A two-dimensional (2D) nanosheet of SiGe5P6 was studied in DFT-PBE, where its ionization potential (IP) equals 5.72 eV. A two-dimensional (2D) nanosheet of brucite (MgH2O2) (2-layer) was studied in optB86b-vdW, where its ionization potential (IP) equals 4.61 eV. Within HSE06@PBE, a two-dimensional (2D) nanosheet of triclinic Re3S4Cl (P-1) (2-layer) is found to have an ionization potential (IP) of 7.11 eV. Within PBE+D2, a two-dimensional (2D) nanosheet of α-gallium germanium telluride (2-layer) is found to have an ionization potential (IP) of 4.66 eV. Within HSE06@PBE, a two-dimensional (2D) nanosheet of rhombohedral calcium chloride (CaCl2) (R-3m) (3-layer) is found to have an ionization potential (IP) of 8.92 eV. Within DFT-PBEsol, a (0 1 0)-oriented monoclinic Ge2BiSbTe5 surface (Cm) (6.1 Å thick film) is found to have an ionization potential (IP) of 4.48 eV. A sheet of Bi2Te3 (R-3m) (2 layers) was studied in r²SCAN+D4, where its ionization potential (IP) equals 5.10 eV. Experimentally, Bi2Te3 (R-3m) has an ionisation energy of 5.3 eV (photoemission threshold). A two-dimensional (2D) nanosheet of orthorhombic germanium monosulfide (Pnma) (1 monolayer) was studied in TPSS, where its ionization potential (IP) equals 4.97 eV. When GeS (orthorhombic (GeS-type, Pnma)) is measured, the ionisation energy is 5.7 eV (photoemission). a (1 0 0)-oriented tetragonal BaCdAsF surface (P4/nmm) (8.8 Å thick film) was studied in DFT (LDA), where its ionization potential (IP) equals 3.71 eV. Within PBE0@PBE, the (11-20) surface of PbCdSSe (R3m) (6.3 Å film) is found to have an ionization potential (IP) of 6.30 eV. Within DFT-PBEsol, a (1 1 0)-oriented orthorhombic SnSSe surface (Imma) (5.3 Å thick film) is found to have an ionization potential (IP) of 5.68 eV. The (100) surface of β-Ga2O3 (C2/m) (6.1 Å film) was studied in DFT-PBEsol, where its ionization potential (IP) equals 7.10 eV.